## GaInN2 (No. 216)
HSE06@PBE results
theoretical E_g: 1.08 eV
measured: In0.5Ga0.5N (alloy, wurtzite, P63mc): band gap = 1.75 eV (film, 295 K, optical absorption)

## BiSbTe3 (No. 8)
r²SCAN+D3(BJ) results
theoretical E_g: 0.50 eV

## thortveitite-type Lu2Si2O7
DFT-PBEsol results
theoretical E_g: 4.61 eV
measured: optical gap = 7.15 eV (10 K, exciton peak in synchrotron VUV luminescence excitation)

## ReW3S4Se4 (No. 156), pressurized to 4 GPa
DFT (LDA) results
theoretical E_g: 0.00 eV

## RhLaGe3 (No. 107), (001) plane strained biaxially by +2%, remaining dimensions unchanged
DFT-r2SCAN results
theoretical E_g: 0.00 eV
measured: unstrained RhLaGe3 (I4mm): band gap = 0 eV (a metal, no gap)

## VWS2Se2 (No. 187)
DFT-PBEsol results
theoretical E_g: 0.00 eV

## CdHgSTe (P3m1), -1.5% biaxial strain in the (0001) plane, other dimensions held
PBE0 results
remark: doubtful: the run may have ended in a false, metastable or unconverged electronic or spin state
theoretical E_g: 0.68 eV

## Ca2Si2AsP2Cl3 (Cm), on the lattice of Ca2Si2AsP2Br3
DFT-PBEsol results
theoretical E_g: 0.00 eV

## A15 PtNb3 (No. 223), +2% axial strain in the [110] direction
DFT-PBEsol results
theoretical E_g: 0.00 eV
measured: unstrained PtNb3 (A15, Pm-3n): band gap = 0 eV (a metal, no gap)

## NbTaLi2O6 (No. 5), +1% axial strain in the [010] direction
PBE0@PBE results
theoretical E_g: 6.46 eV

## CdS (No. 186), in the CdSe lattice
DFT (LDA) results
theoretical E_g: 0.64 eV
measured: unstrained CdS (P63mc): band gap = 2.42 eV

## rocksalt PbTe
r²SCAN+rVV10 results
theoretical E_g: 1.03 eV
measured: band gap = 0.32 eV (rock salt, 300 K, earlier experiment)